First-principles data

Compound; Space group; System; Functional; Remark; Result; measured
ScBi₃Se₆; #160; -; PET-OMat-S+D3(BJ) (machine-learned potential); -; "C44 15.82 GPa; νH 0.291"; -
ordered Ge₀.₅Si₀.₅C; #160; uniaxial strain ε = +1% along [0001]; B3LYP; -; calculated min. direct gap 3.597 eV; -
HfZr₅AuSn; #25; -; DFT-PBEsol; -; "D(E) averaged from about 0.4 eV below to about 0.4 eV above EF 0.821 states/eV per atom; modulus of rigidity (Hill average) 65.77 GPa; Young's modulus E in the Hill approximation 167.2 GPa; maximum zone-centre vibrational frequency of the computational cell 254.1 cm⁻¹; mixing energy relative to Zr₆AuSn and Hf₆AuSn in the Pm3̄ structure 0.984 meV per atom; νH 0.271"; -
Ir2RhTe3S6; C2/m; -; DFT-r2SCAN; -; volume per atom 21.4 Å³/atom; -
3R-silver indium oxide; -; uniaxial strain ε = -1.2% along [11̄00]; DFT-HSE06; -; mean transverse strain ε_trans 0.305 %; -
C2Br4S2; P21/c; -; rVV10; without LO-TO splitting; top zone-centre optical mode 767 cm⁻¹; -
YHfPt₄Al₂; #187; -; DFT-PBEsol; -; formation energy -1.14 eV per atom; -
CsMgZn3As3; Pmm2; -; PET-OMAD-S (machine-learned potential); -; volume per atom 23.3 Å³/atom; -
Cd₃MgS₂Te₂; #160; -; DFT-HSE06; -; formation energy -0.78 eV per atom; -
Ga₅AlN₄As₂; #156; -; DFT-PBEsol; without LO-TO splitting; top zone-centre optical mode 610 cm⁻¹; -
Pb₅SSe₃Te; #160; -; DFT-PBEsol; -; "C33 74.94 GPa; C44 47.69 GPa; νH 0.263; polycrystalline P-wave velocity 3.346 km s⁻¹; S-wave velocity of the polycrystalline material 1.899 km s⁻¹; elastic-constant Debye temperature TD 205.1 K"; -
CaAl₂B₂O₇; #155; pressure: 2 GPa; DFT-r2SCAN; -; calculated min. direct gap 5.460 eV; -
Zn5S4Te; I-4m2; -; DFT-PBEsol; -; calculated min. direct gap 1.147 eV; -
ordered Ba₀.₅Sr₀.₅O₂; #65; under biaxial strain of -1% in the (100) plane; MACE-MPA-0 (machine-learned potential); -; "strain energy Es 1.736 meV per atom; mean biaxial stress (tension positive) -1.756 GPa"; -
YInS₂; #194; -; DFT-PBEsol; -; "softest optical mode frequency at q = 0 (negative if unstable) 38.50 cm⁻¹; mean electronic dielectric constant ε∞ 8.972; directionally averaged long-wavelength refractive index 2.995"; -
Mn3Pb; P63/mmc; -; MACE-MPA-0 (machine-learned potential); -; softest optical mode frequency at q = 0 (negative if unstable) 64.84 cm⁻¹; -
Sr₃ZnGe₃Si₂; #189; -; PBEsol+D3(BJ); -; volume per atom 21.7 Å³/atom; -
MoNbRuCu; #10; with the lattice vectors of TaNbRuCu; DFT-r2SCAN; -; "D(E) averaged from about 0.2 eV below to about 0.2 eV above EF 0.775 states/eV per atom; mean Fermi speed 4.231 10⁵ m/s; direction-averaged Drude plasma frequency 5.614 eV; direction-averaged ρλ 8.230 10⁻¹⁶ Ω m²"; -
Zr2LiAu; P4/mmm; on the lattice of Zr2PdAu; DFT-r2SCAN; -; "D(E) averaged from about 0.2 eV below to about 0.2 eV above EF 0.986 states/eV per atom; mean Fermi speed 3.788 10⁵ m/s"; -
Na₂CaSnSTe₃; #8; under biaxial strain of +2% in the (100) plane; DFT-PBEsol; without LO-TO splitting; top zone-centre optical mode 309 cm⁻¹; -
Al₃Te₂Se; #12; -; HISS; -; volume per atom 22.9 Å³/atom; -
AgRhSe₂; #166; -; MS0; -; "E_onset (α = 10 μm⁻¹) 0.893 eV; reflectance at 589 nm 50.73 %; refractive index n (λ = 589 nm) 3.554; k at 589 nm 2.849; refractive index n (λ = 193 nm) 1.627; k at 193 nm 1.655"; -
SrNiSn₃; #42; -; HSEsol; -; volume per atom 23.6 Å³/atom; SrNiSn3 (I4mm): volume 24.44 Å³/atom (diffraction)
V₅RuGa₂; #115; -; PET-OMAD-S (machine-learned potential); without LO-TO splitting; top zone-centre optical mode 281 cm⁻¹; -